Simulation summary

crystal  symmetry  case  method  result  measured
orthorhombic Co1 Fe1 Mn1 Ni5  #25  (001)-plane biaxial strain: +1%  MEAM (force field)  strain-induced change in total energy 1.681 meV per atom; direction-averaged in-plane stress σip (positive for tension) 2.349 GPa  -
Nb  -  -  LAK  volume per atom 19.0 Å³ per atom  volume 18.07 Å³/atom (diffraction)
rhombohedral Ba1 Si2  #166  -  DFT-r2SCAN  formation energy -0.36 eV/atom  Ba1 Si2 (Pnma): formation enthalpy -36.6 kcal/mol (298 K)
monoclinic C1 N2 Ta2 W1  #6  +2.4% strain applied along the [001] axis  optB88-vdW  density of states within about 0.2 eV of the Fermi energy 0.148 states/eV per atom  -
CuF2  P42/mnm  -  DFT-PBE  net spin moment 0.33 μB per atom  -
CdCl2-type NiCl2  #166  -  PBE0  max. atomic spin moment ms 1.634 μB  ordered moment 2.11 μB (for Ni)
rhombohedral In1 O6 Tl1 V2  #148  R-3 site ordering, fraction of unlike pairs = 100%  PET-OMat-S (machine-learned potential)  shear modulus (VRH average) 8.06 GPa; Hill-averaged Young's modulus 17.66 GPa; maximum zone-centre vibrational frequency of the computational cell 920.8 cm-1; relative energy vs. R3 ordering 11.65 meV per atom  -
orthorhombic C2 Cr2 Pd1  #71  -  DFT-PBE  formation energy 0.29 eV/atom  -